Computed values

PBE+D3(BJ) gives Zr3HfS2Se6 in #6 (remark: without LO-TO splitting) a highest-frequency Γ mode without LO–TO splitting of 309 cm⁻¹.
In the lab, ScN (Fm-3m) shows a highest zone-centre phonon of 340.7 cm⁻¹ (film, spectroscopic ellipsometry). DFT (PBEsol) gives ScN in P63mc (on the lattice of InN) (remark: without LO-TO splitting) a highest-frequency Γ mode without LO–TO splitting of 518 cm⁻¹.
vdW-DF-cx gives rock-salt hafnium carbide (remark: without LO-TO splitting) a highest-frequency Γ mode without LO–TO splitting of 449 cm⁻¹.
DFT (PBEsol) gives CsCuO2 (cesium copper oxide) in #63 ((001) biaxial strain, ε = -1.5%) (remark: without LO-TO splitting) a highest-frequency Γ mode without LO–TO splitting of 659 cm⁻¹.
DFT (PBE) predicts that MgCdZn2O4 in Amm2 (+1.2% biaxial strain in the (001) plane) (remark: without LO-TO splitting) has a highest-frequency Γ mode without LO–TO splitting of 546 cm⁻¹.
In experiments on unstrained GeO2 (rutile, P42/mnm), the highest zone-centre phonon is 870 cm⁻¹ (B2g Raman). r2SCAN meta-GGA gives germanium dioxide in #180 (at the lattice parameters of TiO2) (remark: without LO-TO splitting) a highest-frequency Γ mode without LO–TO splitting of 852 cm⁻¹.
DFT (PBEsol) predicts that a 2D sheet of titanium diselenide (isotropic in-plane strain of -1.5%) (remark: without LO-TO splitting) has a highest-frequency Γ mode without LO–TO splitting of 319 cm⁻¹.
PBE+D3(BJ) gives HfTe2 in P-3m1 (+2.4% uniaxial strain along [0001], other dimensions held) (remark: without LO-TO splitting) a highest-frequency Γ mode without LO–TO splitting of 182 cm⁻¹.
MACE-MPA-0 (machine-learned potential) predicts that half-Heusler AuMnSb (at the lattice parameters of MnPtSb) (remark: without LO-TO splitting) has a highest-frequency Γ mode without LO–TO splitting of 148 cm⁻¹.
DFT (PBE) gives B1 scandium monosulfide ((111) biaxial strain, ε = +4.5%) (remark: without LO-TO splitting) a highest-frequency Γ mode without LO–TO splitting of 278 cm⁻¹.
PET-OMat-S (machine-learned potential) gives Si3C5 in #215 (remark: without LO-TO splitting) a highest-frequency Γ mode without LO–TO splitting of 876 cm⁻¹.
DFT (PBEsol) gives Sc5GaN6 (scandium gallium nitride) in #187 (remark: without LO-TO splitting) a highest-frequency Γ mode without LO–TO splitting of 684 cm⁻¹.
CHGNet 0.3.0 (machine-learned potential) gives W3MoO12 (tungsten molybdenum oxide) in #8 (remark: without LO-TO splitting) a highest-frequency Γ mode without LO–TO splitting of 979 cm⁻¹.
DFT (PBE) gives Mg2Cd2Se3Te in P3m1 (+2.4% biaxial strain in the (0001) plane) (remark: without LO-TO splitting) a highest-frequency Γ mode without LO–TO splitting of 288 cm⁻¹.
PET-OMAD-S (machine-learned potential) gives Cu2SeTe in #187 (uniaxially strained by -1.6% along [0001]) (remark: without LO-TO splitting) a highest-frequency Γ mode without LO–TO splitting of 196 cm⁻¹.
SevenNet-l3i5 (machine-learned potential) gives Sn2GeC5 in #156 (remark: without LO-TO splitting) a highest-frequency Γ mode without LO–TO splitting of 1180 cm⁻¹.
DFT (PBE) gives Rb5Cl4I in #123 (at the lattice parameters of Cs5Cl4I) (remark: without LO-TO splitting) a highest-frequency Γ mode without LO–TO splitting of 133 cm⁻¹.
PET-MAD-S 1.6+D3(BJ) (machine-learned potential) predicts that AlBNP in #187 (remark: without LO-TO splitting) has a highest-frequency Γ mode without LO–TO splitting of 1052 cm⁻¹.
PET-MAD-S 1.6 (machine-learned potential) gives Sn6SSe3Te2 in #12 (remark: without LO-TO splitting) a highest-frequency Γ mode without LO–TO splitting of 153 cm⁻¹.
MACE-MPA-0 (machine-learned potential) gives ZrMoN2 (zirconium molybdenum nitride) in #164 (remark: without LO-TO splitting) a highest-frequency Γ mode without LO–TO splitting of 478 cm⁻¹.
MACE-MPA-0 (machine-learned potential) gives IrCu2Al intermetallic in #123 (remark: without LO-TO splitting) a highest-frequency Γ mode without LO–TO splitting of 255 cm⁻¹.
AM05 predicts that L10 NiFe ((001) biaxial strain, ε = -1%) (remark: without LO-TO splitting) has a highest-frequency Γ mode without LO–TO splitting of 310 cm⁻¹.
DFT (PBE) gives CoPd2Si6 in Immm (remark: without LO-TO splitting) a highest-frequency Γ mode without LO–TO splitting of 355 cm⁻¹.
PBE+D3(BJ) predicts that HgZnPI in P3m1 (remark: without LO-TO splitting) has a highest-frequency Γ mode without LO–TO splitting of 318 cm⁻¹.
optB88-vdW gives B2 RuV in #221 (remark: without LO-TO splitting) a highest-frequency Γ mode without LO–TO splitting of 42 cm⁻¹.
PET-OMat-S+D3(BJ) (machine-learned potential) gives 1T-hafnium diselenide (uniaxially strained by -0.5% along [11-20]) (remark: without LO-TO splitting) a highest-frequency Γ mode without LO–TO splitting of 222 cm⁻¹.
MACE-MPA-0 (machine-learned potential) gives Pb3HfZr2O9 (lead hafnium zirconium oxide) in #65 (remark: without LO-TO splitting) a highest-frequency Γ mode without LO–TO splitting of 764 cm⁻¹.
In the lab, Si0.5Ge0.5 (diamond-type random alloy, Fd-3m) shows a highest zone-centre phonon of 490 cm⁻¹ (film, 300 K, Raman scattering). DFT (PBE) predicts that wurtzite SiGe (uniaxially strained by -2.4% along [0001]) (remark: without LO-TO splitting) has a highest-frequency Γ mode without LO–TO splitting of 412 cm⁻¹.
optB88-vdW predicts that CaLa2Ti in P-3m1 (remark: without LO-TO splitting) has a highest-frequency Γ mode without LO–TO splitting of 170 cm⁻¹.
MACE-MPA-0 (machine-learned potential) gives titanium orthosilicate in #5 (remark: without LO-TO splitting) a highest-frequency Γ mode without LO–TO splitting of 1092 cm⁻¹.
DFT-LDA gives antiperovskite SnCa3O (uniaxially strained by +1.5% along [001]) (remark: without LO-TO splitting) a highest-frequency Γ mode without LO–TO splitting of 332 cm⁻¹.
optB88-vdW predicts that antiperovskite InLa3N (remark: without LO-TO splitting) has a highest-frequency Γ mode without LO–TO splitting of 266 cm⁻¹.